| compound | space group | system | functional | remark | result | expt. |
|---|---|---|---|---|---|---|
| InNa3F6 | Fm-3m | - | SevenNet-0 (machine-learned potential) | - | formation energy per atom -2.56 eV per atom | - |
| Ni6PtMn | Fm-3m | uniaxial strain ε = +2.25% along [001] | PBEsol | doubtful | DOS spin polarization near EF -47.89 % | - |
| Sn2ZnO3 | - | sheet, +2% biaxial strain in its plane | PBE | without LO-TO splitting | ω_max(Γ) 496 cm-1 | - |
| monoclinic ZrO2 | - | - | rigid-ion Morse (force field) | - | average volume per atom 11.8 A^3/atom | volume 11.70 Å³/atom (diffraction) |